First-principles data

Cd₆Se₅Te in R3, ε_[0001] = +3%, uniaxial by PBE0@PBE -> calculated lowest direct bandgap 1.978 eV
ZrBaO₃ in I4/mcm, in the unit cell of SrZrO₃ by DFT (LDA) -> calculated lowest direct bandgap 3.411 eV [observed: unstrained ZrBaO3 (cubic perovskite, Pm-3m): smallest direct gap 4.86 eV (UV-visible transmittance)]
Cu₂HOI in Pnma, under 16 GPa pressure by DFT-HSE06 (remark: doubtful: the step to a band edge, which was taken from another method's bands, may not hold here) -> calculated lowest direct bandgap 1.719 eV
AlY₃O₆ in R3̄ by DFT-r2SCAN -> calculated lowest direct bandgap 5.227 eV